crystal & symmetry & case & method & remark & result & lab value \\
\hline
rhombohedral CsKBr$_2$ & No. 166 & at 3 GPa & r²SCAN+SOC & - & cell volume per atom 36.1 A^3/atom & - \\
trigonal LaSn$_2$ & No. 164 & - & SG4 & - & bulk resistivity × MFP, basal plane 12.09 10⁻¹⁶ Ω m²; ρ$_{0λ}$ along c 17.93 10⁻¹⁶ Ω m² & - \\
RbK3Na2P2 & P3m1 & in the unit cell of RbK3Na2As2 & r²SCAN+SOC & - & calculated direct gap E$_g$,dir 0.619 eV & - \\
Janus SnSSe & No. 156 & +2% uniaxial strain along [11-20] & r²SCAN+D3(BJ) & - & average lateral strain -0.559 % & - \\
trigonal InAl$_2$PBi$_2$ & No. 156 & - & PBEsol & without LO-TO splitting & highest optical phonon frequency at Γ 310 cm-1 & - \\
monoclinic Al$_2$HF$_5$ & No. 5 & - & r2SCAN & - & ρ$_{calc}$ 2.991 g/cm3; average nearest-neighbor distance 1.766 Å; lattice parameter a 8.273 Å; length of lattice vector b 4.880 Å; cell length c 5.026 Å; β angle of the conventional unit cell 124.9 ° & - \\
orthorhombic RuAl$_2$ & No. 70 & -0.75% uniaxial strain along [010] & HSE06 & without LO-TO splitting & highest optical phonon frequency at Γ 479 cm-1 & - \\
trigonal Mg$_3$ZnO$_4$ & No. 156 & +0.75% biaxial strain in the (0001) plane & mBEEF & - & cell volume per atom 12.0 A^3/atom & - \\
Na2LaScSeS3 & Pm & - & r²SCAN+SOC & doubtful & electron effective mass 0.73 m_0 & - \\
rhombohedral Sn$_5$Si$_3$C$_2$ & No. 160 & - & HSE06 & - & average DOS within approximately ±0.2 eV of the Fermi level 0.394 states/eV per atom & - \\
B2 nickel monoaluminide & - & +6.75% shear strain between [001] and [110] & r2SCAN & - & average DOS within approximately ±0.2 eV of the Fermi level 0.403 states/eV per atom; ⟨v$_F$⟩ 7.239 10⁵ m/s; E(ε) − E(0) 23.59 meV per atom; shear stress τ 9.341 GPa & - \\
cubic PtAg$_3$ & No. 221 & +2% biaxial strain in the (111) plane & r2SCAN & - & lowest zone-center optical phonon frequency (negative if imaginary) 100.3 cm-1 & - \\
anti-Ruddlesden-Popper Na$_4$OI$_2$ & - & - & PET-OMAD-S (machine-learned potential) & - & cell volume per atom 24.4 A^3/atom & volume 25.03 Å³/atom (diffraction) \\
triclinic Sn$_4$RuP$_4$ & No. 1 & - & HSE06 & - & maximum phonon frequency at Γ (simulation cell) 373.5 cm-1 & - \\
cubic Co$_2$GaGe & No. 225 & - & rev-vdW-DF2 & without LO-TO splitting & highest optical phonon frequency at Γ 210 cm-1 & - \\
In3GaB2As6 & P3m1 & - & PBEsol & - & cell volume per atom 22.1 A^3/atom & - \\
orthorhombic Ca$_2$Cl$_3$F & No. 31 & - & r2SCAN & - & cell volume per atom 21.3 A^3/atom & - \\
tetragonal ScNiAl$_2$ & No. 123 & - & LDA & - & average DOS within approximately ±0.4 eV of the Fermi level 0.668 states/eV per atom & - \\
monoclinic Zr$_3$Au$_6$Fe$_2$Co & No. 12 & - & PBEsol & - & heat of formation -0.22 eV per atom & - \\
trigonal TaW$_5$ & No. 164 & - & LDA & - & average DOS within approximately ±0.2 eV of the Fermi level 0.366 states/eV per atom & - \\
tetragonal Lu$_4$Ti$_2$MgZnN$_2$ & No. 139 & - & HSE06 & - & heat of formation -0.75 eV per atom & - \\
tetragonal In$_2$PdNi & No. 123 & - & HISS & - & bulk modulus 139 GPa & - \\
cubic tricopper silicide (Cu$_3$Si) & No. 221 & - & mBEEF & - & calculated band gap 0.00 eV & - \\
trigonal Ti$_3$Ta$_2$NbC$_6$ & No. 164 & - & HSE06 & - & calculated band gap 0.00 eV & - \\